Computed values

1. Cd2PbSSe2 (I-4m2): GGA-PBE calculated density 5.426 g/cm3, average distance from each atom to its closest neighbor 2.690 Å, a 4.433 Å, c lattice constant 19.38 Å, average distance from the Pb site to its 4 nearest neighbors 2.959 Å
2. SnGe4Pb (P3m1): r²SCAN calculated density 6.136 g/cm3, average distance from each atom to its closest neighbor 2.572 Å, a 4.277 Å, c lattice constant 10.53 Å, average distance from the Pb site to its 4 nearest neighbors 2.685 Å
3. ordered InP0.25As0.5Sb0.25 (Aem2): GGA-PBE calculated density 5.202 g/cm3, average distance from each atom to its closest neighbor 2.666 Å, a 8.837 Å, b-axis lattice constant 8.825 Å, c lattice constant 12.47 Å
4. FeCoNi (P3m1): GGA-PBEsol calculated density 9.041 g/cm3, average distance from each atom to its closest neighbor 2.456 Å, a 2.456 Å, c lattice constant 6.099 Å, average distance from the Ni site to its 12 nearest neighbors 2.463 Å
5. K3TaO8 (I-42m): GGA-PBEsol calculated density 3.936 g/cm3, average distance from each atom to its closest neighbor 1.840 Å, a 6.796 Å, c lattice constant 7.788 Å, mean distance between the K site and its first-shell neighbors 2.913 Å; vs observed: a = 6.8 Å (powder X-ray diffraction)
6. RuAg2 (Fm-3m): GGA-PBE calculated density 8.703 g/cm3, average distance from each atom to its closest neighbor 2.698 Å, a 6.230 Å, average distance from the Ag site to its 4 nearest neighbors 2.698 Å
7. Ge2In2Te5 (P-3m1): rVV10 calculated density 6.068 g/cm3, average distance from each atom to its closest neighbor 2.982 Å, a 4.335 Å, c lattice constant 17.03 Å, average distance from the In site to its 3 nearest neighbors 2.928 Å
8. Ru2MnPt3Ni2 (Cmmm): GGA-PBEsol calculated density 15.19 g/cm3, average distance from each atom to its closest neighbor 2.613 Å, a 7.539 Å, b-axis lattice constant 7.618 Å, c lattice constant 3.655 Å, average distance from the Ru site to its 12 nearest neighbors 2.648 Å
9. ordered ZrS0.4Se1.6 (P-3m1): PBE+D3(BJ) calculated density 5.385 g/cm3, average distance from each atom to its closest neighbor 2.647 Å, a 3.711 Å, average distance from the Zr site to its 6 nearest neighbors 2.656 Å
10. NiAs-type TiTe (P63/mmc): GGA-PBEsol calculated density 7.146 g/cm3, average distance from each atom to its closest neighbor 2.758 Å, a 3.610 Å, c lattice constant 7.226 Å, average distance from the Te site to its 6 nearest neighbors 2.758 Å; vs observed: a = 3.834, c = 6.39 Å (NiAs type, 298 K)
11. SiTa (I-4m2): GGA-PBE calculated density 10.25 g/cm3, average distance from each atom to its closest neighbor 2.539 Å, a 4.874 Å, c lattice constant 2.851 Å, average distance from the Ta site to its 6 nearest neighbors 2.643 Å
12. zinc-blende cadmium selenide, -3% uniaxial deformation along [001]: GGA-PBE calculated density 5.360 g/cm3, average distance from each atom to its closest neighbor 2.681 Å, shortest Cd–neighbor distance in the first coordination shell 2.681 Å, longest Cd–neighbour distance in the first coordination sphere 2.681 Å, average Poisson strain 1.239 %; vs observed: unstrained CdSe (zincblende, F-43m): density 5.67 g/cm³
13. Ga6P5As (P3m1): GGA-PBE calculated density 4.211 g/cm3, average distance from each atom to its closest neighbor 2.394 Å, a 3.908 Å, c lattice constant 19.32 Å, average distance from the Ga site to its 4 nearest neighbors 2.401 Å
14. MoIrSe4 (P2/m): rVV10 calculated density 7.689 g/cm3, average distance from each atom to its closest neighbor 2.558 Å, a 5.675 Å, b-axis lattice constant 3.630 Å, c lattice constant 6.332 Å, angle β between the conventional lattice vectors a and c 90.03 deg
15. Pd3Au3Sn2 (R-3m): GGA-PBEsol calculated density 13.89 g/cm3, average distance from each atom to its closest neighbor 2.736 Å, a 4.528 Å, c lattice constant 23.18 Å, mean distance between the Pd site and its first-shell neighbors 2.830 Å
16. HfSTe (P63mc): PBE+D3(BJ) calculated density 7.418 g/cm3, average distance from each atom to its closest neighbor 2.662 Å, a 3.670 Å, c lattice constant 12.98 Å, average distance from the Hf site to its 6 nearest neighbors 2.725 Å
17. Ba2RuSnO6 (P4/mmm): GGA-PBEsol calculated density 7.309 g/cm3, average distance from each atom to its closest neighbor 2.183 Å, a 4.031 Å, c lattice constant 8.254 Å, average distance from the Ru site to its 4 nearest neighbors 2.016 Å
18. PbFe2HfO6 (R32): GGA-PBEsol calculated density 9.161 g/cm3, average distance from each atom to its closest neighbor 1.996 Å, a 5.404 Å, c lattice constant 12.76 Å, average distance from the Pb site to its 12 nearest neighbors 2.713 Å
19. BiFeO3 (Pm-3m): GGA-PBEsol calculated density 9.467 g/cm3, average distance from each atom to its closest neighbor 2.057 Å, a 3.800 Å, shortest distance between bismuth and a neighbouring atom 2.687 Å; vs observed: BiFeO3 (R3c): density 8.31 g/cm³ (polycrystal, pycnometer)
20. Ga2AlN3 (Immm): GGA-PBEsol calculated density 6.376 g/cm3, average distance from each atom to its closest neighbor 2.066 Å, a 2.947 Å, b-axis lattice constant 4.166 Å, c lattice constant 8.844 Å, average distance from the Ga site to its 6 nearest neighbors 2.096 Å
21. In2ScTiO6 (I4/m): GGA-PBE calculated density 5.693 g/cm3, average distance from each atom to its closest neighbor 2.046 Å, a 5.605 Å, c lattice constant 7.771 Å, average distance from the In site to its 8 nearest neighbors 2.577 Å
22. PtAg3CuAl3 (P4mm): GGA-PBE calculated density 8.671 g/cm3, average distance from each atom to its closest neighbor 2.690 Å, a 3.199 Å, c lattice constant 12.41 Å, average distance from the Ag site to its 14 nearest neighbors 2.952 Å
23. zircon-type lutetium arsenate: GGA-PBEsol calculated density 7.010 g/cm3, average distance from each atom to its closest neighbor 1.793 Å, a 6.920 Å, c lattice constant 6.210 Å, average distance from the As site to its 4 nearest neighbors 1.707 Å; vs observed: a = 6.949, c = 6.23 Å (diffraction)
24. Be2CGe (P63/mmc): GGA-PBE calculated density 3.811 g/cm3, average distance from each atom to its closest neighbor 2.083 Å, a 2.966 Å, c lattice constant 11.75 Å, average distance from the Be site to its 3 nearest neighbors 1.799 Å